* Ru2Ni3Zn (P4/mmm, tetragonal): MACE-MPA-0 (machine-learned potential) G_H 98.74 GPa, E_Hill 256.3 GPa, C11 333.6 GPa, C12 137.3 GPa, C13 169.8 GPa, C33 281.5 GPa
* diamond cubic Si (Fd-3m, cubic): PBE G_H 62.12 GPa, E_Hill 151.1 GPa, relative energy E_rel (reference: C2/m structure) -69.25 meV atom⁻¹, Poisson's ratio from the Hill-averaged bulk and shear moduli 0.216, empirically predicted hardness H_V 9.380 GPa; vs experimental value: shear modulus 64 GPa (300 K), Young's modulus 162 GPa, Poisson's ratio 0.28 (298 K), Knoop hardness 1150 kgf/mm² (cubic, 298 K)
* CsHgSb (P6_3/mmc, hexagonal): LDA G_H 14.22 GPa, E_Hill 36.37 GPa, C11 65.72 GPa, C12 34.96 GPa, C13 10.48 GPa, C33 31.30 GPa
* ordered Ta0.75Nb0.25C (C2/m, monoclinic): PET-OMat-S (machine-learned potential) G_H 174.8 GPa, E_Hill 441.2 GPa, Poisson's ratio from the Hill-averaged bulk and shear moduli 0.262, longitudinal wave velocity of the polycrystalline aggregate 6.563 km/s, shear sound speed (polycrystalline) 3.727 km/s, θ_D^el 550.1 K
* CoAgSn8 (C222): MACE-MPA-0 (machine-learned potential) G_H 15.21 GPa, E_Hill 41.54 GPa, Poisson's ratio from the Hill-averaged bulk and shear moduli 0.365, longitudinal wave velocity of the polycrystalline aggregate 3.071 km/s, shear sound speed (polycrystalline) 1.414 km/s, θ_D^el 163.6 K
* Ba3ZrSn2O9 (P4/mmm, tetragonal): SevenNet-l3i5 (machine-learned potential) G_H 89.59 GPa, E_Hill 222.4 GPa, Poisson's ratio from the Hill-averaged bulk and shear moduli 0.241, longitudinal wave velocity of the polycrystalline aggregate 6.327 km/s, shear sound speed (polycrystalline) 3.696 km/s, θ_D^el 495.6 K
* MnFePd3Ni3 (P-4m2, tetragonal): PET-OMat-S (machine-learned potential) G_H 69.78 GPa, E_Hill 182.9 GPa, C11 215.7 GPa, C12 140.5 GPa, C13 128.6 GPa, C33 220.9 GPa
* B11 ZrAg (P4/nmm): EAM (force field) (remark: doubtful: it relaxed to a cell whose proportions differ from the given one's by over 8%) G_H 24.90 GPa, E_Hill 69.44 GPa, C11 117.9 GPa, C12 105.2 GPa, C13 107.0 GPa, C33 114.9 GPa
* zinc-blende CdSe (F-43m, cubic): PET-OMat-S (machine-learned potential) G_H 15.58 GPa, E_Hill 41.87 GPa, C11 56.81 GPa, C12 38.42 GPa, C44 22.18 GPa, Poisson's ratio from the Hill-averaged bulk and shear moduli 0.343; vs experimental value: CdSe (F-43m): Young's modulus 53 GPa (film, on GaSb (211)B substrate, nanoindentation); CdSe (P63mc): shear modulus 15.3 GPa, Poisson's ratio 0.37
* TiSiC2 (P3m1, trigonal): MACE-MPA-0 (machine-learned potential) G_H 63.35 GPa, E_Hill 167.9 GPa, C11 282.1 GPa, C12 152.8 GPa, C13 86.99 GPa, C33 244.2 GPa
* LaLuO3 (C2/m): MACE-MPA-0 (machine-learned potential) G_H 34.25 GPa, E_Hill 93.74 GPa
* rock-salt SnSe: AM05 G_H 32.16 GPa, E_Hill 80.41 GPa, C11 141.7 GPa, C12 9.60 GPa, C44 18.97 GPa, Poisson's ratio from the Hill-averaged bulk and shear moduli 0.250; vs experimental value: SnSe (α, Pnma): shear modulus 16 GPa, Young's modulus 39 GPa, Poisson's ratio 0.22
* hcp Ag (P63/mmc): MACE-MPA-0 (machine-learned potential) G_H 27.50 GPa, E_Hill 74.01 GPa, total energy with respect to the face-centered cubic phase 1.78 meV atom⁻¹, Poisson's ratio from the Hill-averaged bulk and shear moduli 0.345, longitudinal wave velocity of the polycrystalline aggregate 3.424 km/s, shear sound speed (polycrystalline) 1.664 km/s; vs experimental value: Ag (Fm-3m): shear modulus 30 GPa (polycrystal, annealed, commercial purity), Young's modulus 82.7 GPa (293 K, isotropic aggregate), longitudinal speed of sound 3.65 km/s (isotropic), transverse speed of sound 1.61 km/s (polycrystal, 295 K); Ag (fcc, Fm-3m): Poisson's ratio 0.37
* ScInNb2O8 (P2, monoclinic): MACE-MPA-0 (machine-learned potential) G_H 58.92 GPa, E_Hill 157.0 GPa, Poisson's ratio from the Hill-averaged bulk and shear moduli 0.333, longitudinal wave velocity of the polycrystalline aggregate 6.654 km/s, shear sound speed (polycrystalline) 3.332 km/s, θ_D^el 481.4 K
* In2GaAl3P6 (P3m1, trigonal): GFN1-xTB (tight binding) G_H 31.83 GPa, E_Hill 82.96 GPa, C11 114.5 GPa, C12 50.10 GPa, C13 40.01 GPa, C33 144.3 GPa
* CoCu (Cm): PET-OMat-S (machine-learned potential) G_H 67.14 GPa, E_Hill 177.5 GPa, Poisson's ratio from the Hill-averaged bulk and shear moduli 0.322, longitudinal wave velocity of the polycrystalline aggregate 5.343 km/s, shear sound speed (polycrystalline) 2.738 km/s, θ_D^el 406.2 K
* Mg5Zn2O7 (Immm, orthorhombic): SevenNet-l3i5 (machine-learned potential) G_H 86.88 GPa, E_Hill 218.8 GPa, Poisson's ratio from the Hill-averaged bulk and shear moduli 0.259, longitudinal wave velocity of the polycrystalline aggregate 7.789 km/s, shear sound speed (polycrystalline) 4.442 km/s, θ_D^el 686.5 K
* ScGaAl4N6 (Cm): PET-OMat-S (machine-learned potential) G_H 97.57 GPa, E_Hill 247.3 GPa
* Rb2LiBiCl6 (P4/mmm, tetragonal): PET-OMat-S (machine-learned potential) G_H 7.76 GPa, E_Hill 20.22 GPa, C11 55.07 GPa, C12 8.83 GPa, C13 8.10 GPa, C33 16.91 GPa
* TlBiTe2 (R-3m, rhombohedral): PET-OMat-S (machine-learned potential) G_H 13.77 GPa, E_Hill 35.33 GPa, C11 49.16 GPa, C12 14.08 GPa, C13 20.83 GPa, C33 35.32 GPa
* zinc-blende ScN (F-43m, cubic): PBE G_H 45.06 GPa, E_Hill 122.1 GPa, C11 171.8 GPa, C12 125.1 GPa, C44 69.80 GPa
* TaNb3P4 (Pmm2): MACE-MPA-0 (machine-learned potential) G_H 115.6 GPa, E_Hill 292.6 GPa, Poisson's ratio from the Hill-averaged bulk and shear moduli 0.266, longitudinal wave velocity of the polycrystalline aggregate 6.811 km/s, shear sound speed (polycrystalline) 3.848 km/s, θ_D^el 510.9 K
* SnSi2O6 (C2, monoclinic): WC G_H 20.62 GPa, E_Hill 52.66 GPa, shear sound speed (polycrystalline) 2.347 km/s, θ_D^el 328.0 K
* wurtzite SiGe (P63mc): PBEsol G_H 55.95 GPa, E_Hill 136.7 GPa, relative energy E_rel (reference: R3 structure) 6.41 meV atom⁻¹
* LaTiAsO6 (P312): SevenNet-l3i5 (machine-learned potential) G_H 52.98 GPa, E_Hill 140.6 GPa, C11 247.2 GPa, C12 117.2 GPa, C13 86.49 GPa, C33 175.4 GPa
* AuCu3Sn4 (P2/m, monoclinic): SevenNet-l3i5 (machine-learned potential) G_H 18.37 GPa, E_Hill 50.89 GPa
* wurtzite GaAs (P63mc): LAK G_H 47.18 GPa, E_Hill 114.2 GPa, C11 136.6 GPa, C12 44.57 GPa, C13 18.09 GPa; vs experimental value: GaAs (F-43m): Young's modulus 117 GPa; GaAs (phase not stated): shear modulus 46.6 GPa (isotropic average)
* MnFePt6 (P4/mmm, tetragonal): PET-OMat-S (machine-learned potential) G_H 77.51 GPa, E_Hill 205.2 GPa, C11 263.0 GPa, C12 160.9 GPa, C13 159.2 GPa, C33 262.2 GPa
* PtCoNi2Si4 (Pm, monoclinic): PET-OMat-S (machine-learned potential) G_H 76.92 GPa, E_Hill 201.3 GPa
* GaAl2As2P (P3m1, trigonal): PBEsol G_H 42.84 GPa, E_Hill 108.2 GPa, C11 141.7 GPa, C12 48.07 GPa, C13 38.87 GPa
* alpha-Sn (Fd-3m, cubic): PET-MAD-S 1.6 (machine-learned potential) G_H 19.09 GPa, E_Hill 49.07 GPa, C11 54.60 GPa, C12 29.80 GPa, C44 25.50 GPa, Poisson's ratio from the Hill-averaged bulk and shear moduli 0.285; vs experimental value: C11 69.1 GPa (α (diamond cubic)), C12 29 GPa (diamond), C44 36.2 GPa (gray tin); Sn (I41/amd): Young's modulus 55 GPa (polycrystal, rolled), Poisson's ratio 0.33 (293 K, annealed); Sn (body-centred tetragonal, I41/amd): shear modulus 19 GPa
* HfGeZr2S8 (P-42m, tetragonal): SevenNet-l3i5 (machine-learned potential) G_H 21.43 GPa, E_Hill 59.67 GPa, C11 139.0 GPa, C12 72.17 GPa, C13 70.66 GPa, C33 126.8 GPa